Simulation summary

- LaRhO3 (Pnma): DFT-r2SCAN volume 12.5 Å³ per atom [expt.: volume = 12.43 Å³/atom (294 K, diffraction)]
- NiTe2O5 (Pnma): r2SCAN+U density 5.68 g/cm³, energy above competing phases 8 meV/atom [expt.: density = 5.71 g/cm³ (single crystal)]
- Ga3VO7 (R3m): DD-r2SCANH with spin-orbit coupling calculated band gap 6.11 eV
- As2PoTe2 (R-3m): r2SCAN+D4 bulk modulus 30 GPa
- Lu3Ni3Bi4 (I-43d): DFT-r2SCAN bulk modulus 82 GPa
- AgPb3Se3Br (Pm-3m): r2SCAN+rVV10 net magnetic moment 0.00 μB per atom
- ZnBe2S3 (P42/mnm): r2SCAN+rVV10 formation energy -1.08 eV per atom
- NbP (P-6m2): DFT-r2SCAN density 6.42 g/cm³, cohesive energy 6.00 eV/atom, states at Fermi level 0.192 per eV per atom [expt.: NbP (tetragonal, I41md): density = 6.5 g/cm³ (298 K)]